HfSn2 [P6222], +1.2% biaxial strain in the (0001) plane; r2SCAN meta-GGA; lattice constant a: 5.578 Å; lattice constant c: 7.594 Å; density: 10.13 g/cm³; mean distance to the nearest neighbour: 2.998 Å; shortest distance from Sn to its first shell of neighbours: 2.998 Å; longest distance from Sn to its first shell of neighbours: 3.237 Å [measured: unstrained HfSn2 (P6422): a = 5.487, c = 7.625 Å]
hexagonal Ni2SeS [P-6m2]; DFT (PBE); lattice constant a: 3.570 Å; lattice constant c: 5.241 Å; density: 6.559 g/cm³; mean distance to the nearest neighbour: 2.428 Å; shortest distance from S to its first shell of neighbours: 2.414 Å; longest distance from S to its first shell of neighbours: 2.414 Å
orthorhombic Li3AuMn2O4 [Fddd]; PBE+U; lattice constant a: 6.705 Å; lattice constant b: 7.629 Å; lattice constant c: 19.26 Å
TaNbMo2Co12 [P-6m2], +0.5% biaxial strain in the (0001) plane; DFT (PBE); lattice constant a: 5.158 Å; lattice constant c: 8.209 Å; density: 10.30 g/cm³; mean distance to the nearest neighbour: 2.496 Å; shortest distance from Ta to its first shell of neighbours: 2.579 Å; longest distance from Ta to its first shell of neighbours: 2.584 Å
TiMo [R-3m], at 6 GPa; r2SCAN meta-GGA; lattice constant a: 3.005 Å; lattice constant c: 12.02 Å; density: 7.622 g/cm³; mean distance to the nearest neighbour: 2.650 Å; shortest distance from Mo to its first shell of neighbours: 2.650 Å; longest distance from Mo to its first shell of neighbours: 3.005 Å
rhombohedral Al2PSb [R3m], under biaxial strain of +1% in the (0001) plane; DFT (PBEsol); lattice constant a: 4.147 Å; lattice constant c: 20.13 Å; density: 3.433 g/cm³; mean distance to the nearest neighbour: 2.458 Å; shortest distance from P to its first shell of neighbours: 2.373 Å; longest distance from P to its first shell of neighbours: 2.484 Å
orthorhombic W3MoSe8 [Pmm2], under biaxial strain of +1.5% in the (010) plane; rev-vdW-DF2; lattice constant a: 3.352 Å; lattice constant b: 12.98 Å; lattice constant c: 5.807 Å; density: 8.404 g/cm³; mean distance to the nearest neighbour: 2.553 Å; shortest distance from Se to its first shell of neighbours: 2.548 Å
trigonal Si4Ge3Sn [P3m1]; DFT (PBEsol); lattice constant a: 3.992 Å; lattice constant c: 13.17 Å; density: 4.101 g/cm³; mean distance to the nearest neighbour: 2.423 Å